Compound  Symmetry  Case  Theory  Remark  Result  expt.
HfGeO4  Cmmm  -  revPBE  -  volume 11.6 Å³ per atom  HfGeO4 (I41/a): volume 10.34 Å³/atom (diffraction)
BaPd2PSb  P4mm  +1% equibiaxial strain in (001)  MACE-MPA-0 (machine-learned potential)  -  energy relative to the unstrained cell 0.746 meV/atom; mean in-plane stress, positive in tension 0.521 GPa  -
MgZnO2  P3m1  +1% biaxial strain in the (0001) plane  PBE+D3  -  volume 12.2 Å³ per atom  -
hexagonal La2O3  -  -2% equibiaxial strain in (0001)  PBE0@PBE  doubtful: the step to a band edge, which was taken from another method's bands, may not hold here  computed smallest direct gap 6.573 eV  La2O3 (C-form, Ia-3): optical gap 5.6 eV (film, onset of strong absorption, UV absorption edge)